First-principles data

| Formula | Symmetry | System | Method | Volume [Å³/atom] | experiment |
|---|---|---|---|---|---|
| Hf4CP4 | I4/mmm | -1.2% (001) biaxial strain | PBE | 23.5 | - |
| strontium fluoride (SrF2) | Pnma | - | PET-MAD-S 1.6+D3(BJ) (machine-learned potential) | 14.6 | SrF2 (Fm-3m): volume = 16.26 Å³/atom (diffraction) |
| Ba2ZrTiO6 | P4mm | uniaxial [100] strain of +2% | LDA | 13.4 | - |
| SrZn2Sb2 | P-3m1 | uniaxial [11-20] strain of -3% | PBEsol | 26.1 | unstrained SrZn2Sb2 (P-3m1): volume = 27.06 Å³/atom (diffraction) |
| K2TaNbO6 | Fm-3m | - | PBE+U | 13.0 | - |
| antiperovskite Sc3BPb | - | - | rSCAN | 20.5 | volume = 19.75 Å³/atom (diffraction) |
| Sn7C | Amm2 | - | r2SCAN | 30.0 | - |
| RuCoSi4 | R-3m | at a pressure of 1.5 GPa | r2SCAN | 13.6 | - |
| potassium germanium iodide (KGeI3) | Pm-3m | - | PBEsol | 39.7 | - |
| W4SSe7 | Pm | -1% biaxial strain in the (001) plane | PET-OMAD-S+D3(BJ) (machine-learned potential) | 18.3 | - |
| NbVN2 | Pmm2 | +1.5% (001) biaxial strain | PET-OMat-S (machine-learned potential) | 10.1 | - |
| Li3Ag3Sn2 | R3m | - | CHGNet 0.3.0 (machine-learned potential) | 18.4 | - |
| TiRu | Pm-3m | at 3 GPa | PBEsol | 13.9 | TiRu (Pm-3m) at ambient pressure: volume = 14.42 Å³/atom (diffraction) |
| tellurium (Te) | C2/m | - | rev-vdW-DF2 | 32.2 | Te (P3121): volume = 33.94 Å³/atom (diffraction) |
| NbAsF | Cmmm | - | PET-MAD-S 1.6 (machine-learned potential) | 17.2 | - |
| PtNiGeSi | Pmc21 | uniaxial [001] strain of +1% | PET-MAD-S 1.6 (machine-learned potential) | 14.2 | - |
| zinc oxide (ZnO) | - | +3% (0001) biaxial strain | PET-MAD-S 1.6 (machine-learned potential) | 12.1 | unstrained ZnO (P63mc): volume = 11.90 Å³/atom (298 K, diffraction) |
| KNaZn2F6 | Fm-3m | - | PBE | 13.7 | - |
| Li3AgAuCl5 | Imm2 | - | PBE+D3(BJ) | 18.4 | - |
| Ga2InN3 | R3 | -0.8% uniaxial strain along [0001] | r2SCAN | 12.7 | - |
| GaAl2InO6 | R3 | - | r2SCAN | 9.8 | - |
| ordered CdS0.5Se0.5 | R-3m | - | SevenNet-l3i5 (machine-learned potential) | 22.3 | - |
| rock salt barium sulfide | Fm-3m | at a pressure of 0.5 GPa | PET-OMat-S (machine-learned potential) | 33.3 | BaS (Fm-3m) at ambient pressure: volume = 32.58 Å³/atom (diffraction) |
| In3AlP2As2 | Pmm2 | +3% (001) biaxial strain | PET-OMat-S (machine-learned potential) | 27.1 | - |
| TaO2H | P4/mmm | - | r2SCAN | 14.1 | - |
| TaSi3C2Ge2 | Cmm2 | at a pressure of 5 GPa | GFN1-xTB (tight binding) | 14.9 | - |
| STO (SrTiO3) | Amm2 | at a pressure of 4.5 GPa | PET-MAD-S 1.6+D3(BJ) (machine-learned potential) | 11.5 | SrTiO3 (Pm-3m) at ambient pressure: volume = 11.91 Å³/atom (diffraction) |
| PdAuPb4 | I422 | - | r2SCAN | 25.0 | - |
| wurtzite indium arsenide | P63mc | - | RPBE | 30.6 | InAs (F-43m): volume = 27.79 Å³/atom (diffraction) |
| tantalum phosphide (TaP) | P-62m | - | PBEsol | 17.5 | - |
| ordered Si0.5Ge0.5 | P21/m | +1.2% (001) biaxial strain | PBE | 22.5 | - |
| TaNb5N6 | Cm | +1.5% biaxial strain in the (001) plane | PET-OMAD-S (machine-learned potential) | 10.7 | - |